Computed values

We ran PET-MAD-S 1.6 (machine-learned potential) on MgCdZnHgTe4 (Pmm2, no. 25) (uniaxially strained by -2% along [010]) and found that its volume per atom is 32.9 A^3/atom.

When SmCoGe (P4/nmm, no. 129) is calculated with PBEsol, the volume per atom is 18.5 A^3/atom.

When MgZnSn2P4O16 (C2/m) (+1.5% biaxial strain in the (001) plane) is calculated with r²SCAN, the volume per atom is 11.7 A^3/atom.

When CuNCO (P21/m) is calculated with r²SCAN+D3(BJ), the volume per atom is 12.8 A^3/atom.

We ran r²SCAN on Cu4CdSi2S7 (C2, no. 5) and found that its volume per atom is 18.4 A^3/atom.

When Co6SiGe3 (Cm, no. 8) (uniaxially strained by -3.6% along [001]) is calculated with r²SCAN, the volume per atom is 12.0 A^3/atom.

We ran LDA on wurtzite CdTe (P6_3mc, no. 186) (biaxially strained by +1.6% in the (10-10) plane) and found that its volume per atom is 33.6 A^3/atom. Measurements on unstrained CdTe (F-43m) find a volume of 34.01 Å³/atom (diffraction).

When MnPt6In (P4/mmm, no. 123) is calculated with PBEsol, the volume per atom is 15.2 A^3/atom.

When Co2Pt (P-3m1, no. 164) (biaxially strained by -1% in the (0001) plane) is calculated with MACE-MPA-0 (machine-learned potential), the volume per atom is 12.8 A^3/atom.

When Ti3ZrBi2P2 (P-6m2, no. 187) (P = 10 GPa) is calculated with HSE06, the volume per atom is 17.8 A^3/atom.

We ran PBEsol on Sr2TiPtO6 (P4/mbm, no. 127) and found that its volume per atom is 12.0 A^3/atom.

When VTaCS2 (P3m1, no. 156) is calculated with rVV10, the volume per atom is 15.2 A^3/atom.